DFT results

According to SevenNet-0 (machine-learned potential), trigonal magnesium mercury cadmium telluride Mg2HgCdTe4 (P3m1, No. 156) has a lowest Γ-point phonon frequency excluding acoustic modes (imaginary reported as negative) of 21.60 cm⁻¹.
According to PET-MAD-S 1.6 (machine-learned potential), orthorhombic Al4NP2Sb (Pmm2, No. 25) has a formation energy of -0.53 eV/atom.
According to PBE0, monoclinic GaInB4As6 (Cm, No. 8) (-2% uniaxial strain along [001]) has a calculated direct band gap of 1.732 eV.
According to WC, monoclinic iron cobalt carbide FeCoC (P2/m, No. 10) (spins 90° spiral) has a calculated electronic band gap of 0.00 eV.
According to optB88-vdW, tetragonal intermetallic Ti4CoCu8Al3 (P4/mmm, No. 123) (at 8 GPa) has a total magnetic moment per atom of 0.21 Bohr magnetons per atom.
According to PBEsol, orthorhombic Bi2GeO5 (Cmc2_1, No. 36) (-3% biaxial strain in the (001) plane) has an E_strain of 16.48 meV atom⁻¹ and a mean biaxial stress (tension positive) of -6.124 GPa.
According to HSE06, trigonal In3BAs2Sb2 (P3m1, No. 156) (remark: doubtful: it includes the strain energy of another functional's geometry) has a formation energy of 0.17 eV/atom.
At the PET-OMat-S+D3(BJ) (machine-learned potential) level, XeC2O4F2 (C2/m) (at 1 GPa) (remark: without LO-TO splitting) shows a highest-frequency Γ mode without LO–TO splitting of 2356 cm⁻¹.
According to HSE06, Ba2ZnBi2 (Ibam) (-2.4% uniaxial strain along [010]) has a mean atomic volume of 37.4 Å³ per atom. In experiments on unstrained Ba2ZnBi2 (Ibam), the volume is 36.96 Å³/atom (200 K, diffraction).
At the MACE-MPA-0 (machine-learned potential) level, Al2NiCu2 (I4/mmm) shows a C44 of 107.4 GPa and a Voigt-Reuss-Hill Poisson ratio ν_VRH of 0.339.
According to HSE06, monoclinic intermetallic Ca4Ni4Ga (C2/m, No. 12) has a calculated electronic band gap of 0.00 eV.
At the HSE06+D3 level, orthorhombic CS2 (Cmce, No. 64) (at 1 GPa) shows a cell parameter a of 6.200 angstrom, a b lattice parameter of 5.323 angstrom, a c-axis lattice parameter of 9.092 angstrom, a mass density of 1.685 g/cm3, a mean distance to the closest neighbouring atom of 1.541 angstrom and a shortest C nearest-neighbour distance of 1.541 angstrom. In experiments on CS2 (Cmce), a = 6.344, b = 5.524, c = 8.997 Å (single crystal, 143 K, single-crystal X-ray diffraction, on the paper's own axes). In experiments on CS2 (Cmce) at ambient pressure, the density is 1.554 g/cm³.
At the M06 level, monoclinic Al8Ga2P4Sb5As (C2, No. 5) (+2% biaxial strain in the (001) plane) shows a calculated electronic band gap of 1.77 eV.
At the PBEsol level, orthorhombic intermetallic NiCo2Sn2 (Pmma, No. 51) shows a total magnetic moment per atom of 0.13 Bohr magnetons per atom.
At the CHGNet 0.3.0 (machine-learned potential) level, Ta3Sn (Pm-3n) (+1% biaxial strain in the (110) plane) shows a mean atomic volume of 19.0 Å³ per atom. Experiment gives unstrained Ta3Sn (Pm-3n) a volume of 18.36 Å³/atom (diffraction).
At the HSE06+D3 level, P2TeS8 (C2/m) shows a calculated direct band gap of 1.782 eV.